Calculated properties

CuBr, nanosheet
functional: DFT (LDA)
E_vac − E_CBM: 3.80 eV

SnTaS4, nanosheet, +3% biaxial strain in its plane
functional: DFT (PBEsol)
calculated band gap: 0.00 eV

Al2CoRu (P4/mmm)
functional: DFT (PBE)
DOS(EF): 0.562 states/eV per atom
mean carrier speed at the Fermi energy: 3.872 10⁵ m/s

Nb2Zr (Fd-3m)
functional: SCAN
DOS within ~0.2 eV of EF: 1.827 states/eV per atom

WMoS4, sheet, -1% biaxial strain in its plane
functional: DFT (r2SCAN)
mh* (harmonic average over directions): 0.476 m₀
strain-induced change in total energy: 3.652 meV atom⁻¹
average in-plane stress (tensile positive): -1.916 N/m

SnSiGe2 (Cm)
functional: GFN1-xTB (tight binding)
cell volume per atom: 25.3 A^3/atom

C49 ZrSi2
functional: DFT (PBEsol)
remark: doubtful: it includes the strain energy of another functional's geometry
formation energy from the elements: -0.76 eV per atom
expt.: formation enthalpy -159 kJ/mol (C49, 298 K)

WSe2, nanosheet, +1% biaxial strain in its plane
functional: Stillinger-Weber (force field)
remark: without LO-TO splitting
highest-frequency Γ mode without LO–TO splitting: 364 cm-1

Cu3TaTe4 (P-43m)
functional: DFT (PBE)
bulk modulus B: 29 GPa

Cr2MgO4 (I41/amd), +3% biaxial strain in the (001) plane
functional: DFT (PBEsol)
mh* (harmonic average over directions): 2.110 m₀
largest atomic spin magnetic moment: 2.689 μB
strain-induced change in total energy: 9.783 meV atom⁻¹
average in-plane stress (tensile positive): 5.004 GPa
expt.: unstrained Cr2MgO4 (I41/amd): ordered moment 1.63 μB (for Cr, neutron powder diffraction)

Ta (Im-3m), at 5 GPa
functional: AM05
DOS within ~0.2 eV of EF: 1.263 states/eV per atom
mean carrier speed at the Fermi energy: 6.343 10⁵ m/s
free-carrier plasma energy averaged over all directions: 9.328 eV
(ρλ)_avg over directions: 4.044 10⁻¹⁶ Ω m²
expt.: Ta (Im-3m) at ambient pressure: plasma energy 7.2 eV (295 K, Drude fit)

SnSi5C6 (Cm), -2% biaxial strain in the (001) plane
functional: HSE06@PBE
calculated band gap: 2.18 eV

FeCdOS (R3m), -1% uniaxial strain along [0001]
functional: DFT (PBEsol)
magnetization M: 0.94 Bohr magnetons per atom

B3N2P (Amm2)
functional: MACE-MPA-0+D3(BJ) (machine-learned potential)
formation energy from the elements: -0.37 eV per atom

sillimanite (Al2SiO5), +1.5% biaxial strain in the (100) plane
functional: DFT (PBEsol)
lattice constant a: 7.575 Å
cell parameter along the b axis: 5.877 Å
c-axis length: 7.631 Å
density: 3.168 g/cm³
average nearest-neighbor distance: 1.692 Å
d_min(O–first shell): 1.590 Å
expt.: Al2SiO5 (Pnma): a = 7.681, b = 5.777, c = 7.488 Å (298 K, diffraction, on the paper's own axes); unstrained Al2SiO5 (sillimanite, Pnma): density 3.25 g/cm³ (293 K)

ZrMg4SiO8 (C2/m)
functional: DFT (PBE)
formation energy from the elements: -2.79 eV per atom

Na2TaNbO6 (R3), -2% biaxial strain in the (0001) plane
functional: HSE06@PBE
calculated direct gap Eg,dir: 6.315 eV

SnMgN2 (P3m1)
functional: DFT (PBE)
remark: without LO-TO splitting
highest-frequency Γ mode without LO–TO splitting: 642 cm-1

Rb3Cr2F9 (P63/mmc)
functional: DFT (r2SCAN)
largest atomic spin magnetic moment: 2.840 μB

Sn2MnCa2O7 (P-421m)
functional: PBE+U
lattice constant a: 8.691 Å
c-axis length: 5.553 Å

TaCrTe4 (P2/m), no spin
functional: rev-vdW-DF2
DOS within ~0.4 eV of EF: 0.828 states/eV per atom
energy difference ΔE relative to the ferromagnetically initialised solution: 495.6 meV per Cr atom

WHfO5 (Pmn21)
functional: DFT (PBE)
remark: doubtful
mh* (harmonic average over directions): 1.712 m₀

InB5N2Sb4 (P3m1)
functional: DFT (PBEsol)
DOS within ~0.4 eV of EF: 0.153 states/eV per atom

MoTiN (I41md), +0.8% biaxial strain in the (001) plane
functional: DFT (PBE)
cell volume per atom: 12.3 A^3/atom

brookite TiO2
functional: rigid-ion Morse (force field)
cell volume per atom: 10.8 A^3/atom
expt.: volume 10.72 Å³/atom (diffraction)

Pb3ZrTi2O9 (P4/mmm)
functional: SevenNet-l3i5 (machine-learned potential)
lowest zone-center optical phonon frequency (negative if imaginary): -238.9 cm-1

SnZrO4 (P-4m2)
functional: PET-OMAD-S (machine-learned potential)
remark: without LO-TO splitting
highest-frequency Γ mode without LO–TO splitting: 660 cm-1

ZnK6Se4 (P63mc), +1.5% biaxial strain in the (0001) plane
functional: PET-OMat-S (machine-learned potential)
strain-induced change in total energy: 1.594 meV atom⁻¹
average in-plane stress (tensile positive): 0.500 GPa

RuSnSr2O6 (I4/m)
functional: MACE-MPA-0 (machine-learned potential)
lowest zone-center optical phonon frequency (negative if imaginary): -70.90 cm-1

Cu5Pd (C2/m), +0.8% biaxial strain in the (010) plane
functional: DFT (PBEsol)
DOS within ~0.2 eV of EF: 0.318 states/eV per atom

ZnCdC2S6 (R-3)
functional: PET-OMat-S (machine-learned potential)
bulk modulus B: 51 GPa

B19 IrMo
functional: DFT (r2SCAN)
cell volume per atom: 14.8 A^3/atom
expt.: volume 14.64 Å³/atom (diffraction)